{"compound": "hexagonal GaInO3", "space_group": "P63/mmc", "method": "hybrid DFT (HSE06)", "volume per atom [Å3/atom]": 11, "measured": "volume 11.42 Å³/atom (diffraction)"}
{"compound": "FeGeSi", "space_group": "Cmce", "system": "(110) surface plane, nonmagnetic calculation", "method": "DFT (r2SCAN)", "WF [eV]": 4.9}
{"compound": "Mg3AlHfTi3N8", "space_group": "R-3m", "system": "(01-12) surface", "method": "DFT (PBEsol)", "specific surface energy [J/m²]": 1.3}
{"compound": "Ga24N26O4Zn7", "space_group": "Imm2", "method": "DFT (r2SCAN)", "theoretical density [g/cc]": 5.40, "ΔE vs. competing phases [meV/atom]": 85, "atomisation energy per atom [eV atom⁻¹]": 4.16}
{"compound": "Be2Ni2P", "space_group": "P-3m1", "system": "(10-11) surface plane, nonmagnetic calculation", "method": "DFT (r2SCAN)", "specific surface energy [J/m²]": 0.8}
{"compound": "NiCu3", "space_group": "Pm-3m", "system": "(211) surface, no spin", "method": "DFT (r2SCAN)", "specific surface energy [J/m²]": 2.0}
{"compound": "O12WY6", "space_group": "R-3", "method": "hybrid DFT (HSE06)", "calculated lowest direct bandgap [eV]": 4.63}
{"compound": "Li2Ba3Fe4As6", "space_group": "C2/m", "method": "DFT (r2SCAN)", "largest atom-resolved magnetic moment [μB]": 3.04, "magnetization [T]": 0.00, "energy by which FM order is favored over the best competing order [meV per magnetic atom]": -333}
{"compound": "SeSiTe2Tl2", "space_group": "P21/c", "system": "temperature: 600, bands: hse06, carriers: electrons, doping: 19", "method": "strained cells' stresses (r2SCAN+rVV10)", "input longitudinal modulus for the AMSET calculation [GPa]": 34}
{"compound": "Bi2Pb3Pd", "space_group": "P4/nmm", "method": "anisotropic Eliashberg theory in r2SCAN", "Tc within anisotropic Migdal-Eliashberg theory at the r2SCAN level [K]": 6.4}
{"compound": "B4Mg3O", "space_group": "P-3m1", "method": "DFT (r2SCAN)", "formation energy [eV atom⁻¹]": -0.9}
{"compound": "Al6Au2Pt", "space_group": "Immm", "method": "DFT (PBEsol)", "bulk modulus B0 [GPa]": 122}
{"compound": "N7Ti8", "space_group": "Fm-3m", "system": "spin-orbit: if heavy", "method": "anisotropic Eliashberg theory in r2SCAN", "Tc (anisotropic Eliashberg, r2SCAN, any SOC correction included) [K]": 20.0}
{"compound": "LiSr2AlBi2H2", "space_group": "P-4m2", "system": "(113) surface", "method": "DFT (r2SCAN)", "specific surface energy [J/m²]": 0.6}
{"compound": "Ta3Ti", "space_group": "Fm-3m", "method": "DFT (r2SCAN)", "volume per atom [Å3/atom]": 18}
{"compound": "MgGa2Al4SiN8", "space_group": "Pm", "method": "hybrid DFT (HSE06)", "calculated bandgap energy [eV]": 4.4}
{"compound": "Hg2GeTe4", "space_group": "I-4", "system": "temperature: 300", "method": "derived from AMSET without the carriers' screening of phonons (r2SCAN's bands fitted to HSE06's, with spin-orbit coupling), and from the phonons' Boltzmann equation (r2SCAN+rVV10)", "figure of merit zT at 600 K and optimal hole doping, with κl scaled from its 300 K value": 0.79}
{"compound": "Ge2Se", "space_group": "Cmmm", "system": "temperature: 300", "method": "Boltzmann equation in r2SCAN", "remark": "without scattering by electrons", "average lattice thermal conductivity at 300 K from the Boltzmann transport equation with r2SCAN [W m-1 K-1]": 7.83, "minimum over directions of the r2SCAN lattice thermal conductivity (LTC) at 300 K [W m-1 K-1]": 4.23, "lattice thermal conductivity anisotropy κ_max/κ_min at 300 K (r2SCAN)": 3.2}
{"compound": "O3TiV", "space_group": "R3c", "method": "r2SCAN+U", "theoretical density [g/cc]": 4.69}
{"compound": "CrMgRhS4", "space_group": "Imma", "method": "DFT (r2SCAN)", "theoretical density [g/cc]": 3.92, "ΔE vs. competing phases [meV/atom]": 26, "atomisation energy per atom [eV atom⁻¹]": 4.27}
{"compound": "Al3AuLa", "space_group": "I4mm", "method": "DFT (r2SCAN)", "shear modulus G [GPa]": 54, "Young's modulus [GPa]": 135}
{"compound": "ZnTiO3 (zinc metatitanate)", "space_group": "P21/c", "method": "r2SCANh", "calculated lowest direct bandgap [eV]": 4.15, "theoretical density [g/cc]": 5.34, "ΔE vs. competing phases [meV/atom]": 68, "measured": "ZnTiO3 (R-3): band gap 3.1 eV, density 5.12 g/cm³ (298 K)"}
{"compound": "GeMg4O6", "space_group": "R-3m", "method": "hybrid DFT (HSE06)", "volume per atom [Å3/atom]": 10}
{"compound": "Cs4Ga3Sb13Zn7", "space_group": "R3c", "method": "DFT (r2SCAN)", "theoretical density [g/cc]": 5.71, "ΔE vs. competing phases [meV/atom]": -5, "atomisation energy per atom [eV atom⁻¹]": 2.35}
{"compound": "V2CrMnSi", "space_group": "R3m", "system": "(11-20) surface", "method": "DFT (r2SCAN)", "specific surface energy [J/m²]": 2.4}
{"compound": "Cu2O11Ta4", "space_group": "C2", "system": "(100) surface plane", "method": "r2SCAN+U", "specific surface energy [J/m²]": 1.2}
{"compound": "Cu4WO5", "space_group": "I-4", "system": "temperature: 300", "method": "r2SCAN+U", "κph ∥ c (300 K, BTE, r2SCAN with Hubbard U) [W m-1 K-1]": 1.78}
{"compound": "N16W4Y7Zr", "space_group": "R-3m", "system": "(10-11) surface plane", "method": "DFT (r2SCAN)", "specific surface energy [J/m²]": 1.2}
{"compound": "YVB2O6", "space_group": "R-3", "system": "temperature: 300, grain: 50", "method": "Boltzmann equation in PET-OMat, on a structure that the potential relaxed and DFT didn't", "average κL at 300 K (MLIP, BTE) [W m-1 K-1]": 8.14, "κL along the highest-κL direction (BTE, MLIP, 300 K) [W m-1 K-1]": 8.15, "Boltzmann-transport lattice thermal conductivity κl along the poorest-conducting direction at 300 K from a machine-learned force field [W m-1 K-1]": 8.11, "lattice thermal conductivity anisotropy ratio κ_max/κ_min at 300 K (BTE, machine-learned potential)": 1.00, "isotopically pure mean κL at 300 K (MLIP, BTE) [W m-1 K-1]": 8.21, "average phonon broadening relative to mode frequency at 300 K from the BTE with a machine-learning force field [%]": 1.63}
{"compound": "CaB2", "space_group": "P6/mmm", "system": "(21-30) surface", "method": "DFT (r2SCAN)", "WF [eV]": 2.3}
{"compound": "BiCsO6U", "space_group": "Imma", "system": "(100) surface plane", "method": "DFT (r2SCAN)", "specific surface energy [J/m²]": 0.5}
{"compound": "La14Ti12O45", "space_group": "P-3", "method": "r2SCANh", "magnetization M [Bohr magnetons per atom]": 0.0}